First-principles data

* BaSr2Zr3O9 in Cmmm: rigid-ion Morse (force field) volume 15 A^3/atom
* delafossite CuInO2 in R-3m: DFT (LDA) volume 13 A^3/atom; vs experiment: volume 13.60 Å³/atom (diffraction)